Simulation summary

compound; symmetry; case; theory; V/N [Å3/atom]; experimental value
α-MgH2; -; -; PBEsol+D3(BJ); 9.6; volume = 10.27 Å³/atom (diffraction)
MoIr2; P6/mmm; -; MACE-MPA-0 (machine-learned potential); 15.0; -
Fe5Pt4Ni; No. 123; +1.5% uniaxial strain along [001]; r²SCAN; 13.5; -
V4IrNi3; No. 166; at 6 GPa; GGA-PBEsol; 12.0; -